Simulation summary

| formula | symmetry | system | theory | remark | result | measured |
|---|---|---|---|---|---|---|
| CuInTe2 | R3m | - | HSE06 hybrid DFT | - | E_form -0.37 eV atom⁻¹ | CuInTe2 (I-42d): formation enthalpy -107.1 kJ/mol |
| TaW₂S₂Se₄ | P3m1, No. 156 | - | rVV10 | - | lowest zone-center optical phonon frequency (negative if imaginary) 16.12 cm-1 | - |
| MgZn4SeTe4 | Imm2 | on the lattice of CdZn4SeTe4 | HSE06 hybrid DFT | - | theoretical direct band gap 2.237 eV | - |
| Ru₈Ga | I4/mmm, No. 139 | - | SevenNet-l3i5 (machine-learned potential) | - | elastic constant C44 100.9 GPa; Poisson's ratio (Voigt–Reuss–Hill average) 0.392; longitudinal acoustic velocity (polycrystalline average) 5.762 km s⁻¹; polycrystalline shear wave velocity 2.433 km s⁻¹; Θ_D (elastic) 338.8 K | - |
| AgZr₆Sn | P6̄m2, No. 187 | - | DFT (PBEsol) | - | crystal density 7.620 g/cm3; mean NN distance 3.050 Å; lattice parameter a 6.171 Å; c-axis lattice parameter 5.115 Å; ⟨d_NN⟩ (Ag site, 12-fold coordination) 3.096 Å | - |
| Ti₄Al | I4/m, No. 87 | lattice parameters set to Zr₄Al values | PBEsol+SOC | - | total magnetic moment per atom 0.15 μB per atom | - |
| Zr₂MnCo₆Sn₃ | Immm, No. 71 | - | PBEsol+DMFT | - | largest screened d-shell local moment in the paramagnetic phase 3.677 μB; largest instantaneous d-electron local moment 3.808 μB | - |
| LiZnSeCl | R3m | - | HSE06 hybrid DFT | - | CBM effective mass 0.21 mₑ | - |
| CsNaCd2P2 | P-3m1 | - | r2SCAN0 | - | theoretical direct band gap 2.041 eV | - |
| Ni2RhAl | P4/mmm | on the lattice of Pt2RhAl | DFT-LDA | - | total magnetic moment per atom 0.13 μB per atom | - |
| ordered ZrIn₀.₅Al₀.₅ | Cmmm, No. 65 | - | PBEsol+SOC | - | density of states within about 0.2 eV of the Fermi energy 0.723 states/eV per atom; average Fermi velocity 4.041 10⁵ m/s | - |
| SrZnSeO₅ | C2/c, No. 15 | lattice parameters set to SrZnTeO₅ values | r2SCAN meta-GGA | - | lowest zone-center optical phonon frequency (negative if imaginary) -193.9 cm-1 | - |
| ordered Ta₀.₅Nb₀.₅Mo₄ | Cmmm, No. 65 | under biaxial strain of +1% in the (001) plane | r2SCAN meta-GGA | - | E_strained − E_unstrained 3.551 meV per atom; avg. in-plane stress (+ = tension) 3.607 GPa | - |
| Sr₂ZnO₃ | Immm, No. 71 | - | DFT (PBEsol) | - | CBM effective mass 0.32 mₑ | - |
| Ag₃AuTe₂ | R32, No. 155 | - | r2SCAN+D4 | - | V/N 28.6 A^3/atom | Ag3AuTe2 (I4132): volume 23.30 Å³/atom (diffraction) |
| Ti₃NbCu₂ | P4/mmm, No. 123 | lattice parameters set to Ti₃NbPd₂ values | HSEsol | doubtful: the cell isn't fully relaxed | density of states within about 0.2 eV of the Fermi energy 0.722 states/eV per atom; spin polarization near the Fermi level -12.90 %; highest spin magnetic moment among all atomic sites 1.180 μB | - |
| 2H-WS₂ | P6₃/mmc, No. 194 | shear strain of +4.5% between the [0001] and [11̄00] directions | MN12-SX | - | theoretical direct band gap 2.382 eV | unstrained WS2 (P63/mmc): smallest direct gap 1.97 eV (spectroscopic ellipsometry) |
| PtNiS4 | C2/m | - | DFT-LDA | - | V/N 15.4 A^3/atom | - |
| IrRh₂P₃I₅Cl | Cm, No. 8 | - | vdW-DF2 | - | highest Γ-point phonon frequency of the simulation cell 380.0 cm-1; mixing energy relative to Rh₃P₃I₅Cl and Ir₃P₃I₅Cl in the P31m structure -2.324 meV per atom | - |
| RuRhPt₄Al₆ | I4/mmm, No. 139 | - | SCAN | - | theoretical energy band gap 0.00 eV | - |
| Sc₂SbSe | R3̄m, No. 166 | - | r2SCAN meta-GGA | - | lattice parameter a 4.003 Å; c-axis lattice parameter 19.76 Å; crystal density 5.281 g/cm3; mean NN distance 2.813 Å | - |
| ordered Ga₀.₅Al₀.₅P | R3̄m, No. 166 | under biaxial strain of +3% in the (0001) plane | GFN1-xTB (tight binding) | without LO-TO splitting | highest Γ-point phonon frequency 405 cm-1 | - |
| ordered Cd₀.₇₅Zn₀.₂₅S | I4̄2m, No. 121 | - | DFT (PBEsol) | - | lowest zone-center optical phonon frequency (negative if imaginary) 57.79 cm-1 | - |
| ordered Ga₁.₅Al₀.₅Se₀.₅S₂.₅ | Cm, No. 8 | - | PET-OMat-S (machine-learned potential) | - | V/N 23.2 A^3/atom | - |